Simulation summary

| formula | symmetry | system | observed | theory | remark | volume per atom [Å3/atom] |
|---|---|---|---|---|---|---|
| rhombohedral Ga₂Co₃Mn₃ | R-3m, rhombohedral | - | - | GGA-PBE | doubtful | 12.2 |
| alpha-Sn | Fd-3m | +1.5% biaxial strain in the (001) plane | unstrained Sn (Fd-3m): volume 34.19 Å³/atom (diffraction) | PET-OMat-S (machine-learned potential) | - | 37.3 |
| orthorhombic V₂Ti₃N₅ | Immm, orthorhombic | - | - | PET-MAD-S 1.6 (machine-learned potential) | - | 9.2 |
| La2ZrCo10Ni6 | R3m | - | - | GGA-PBE | - | 13.5 |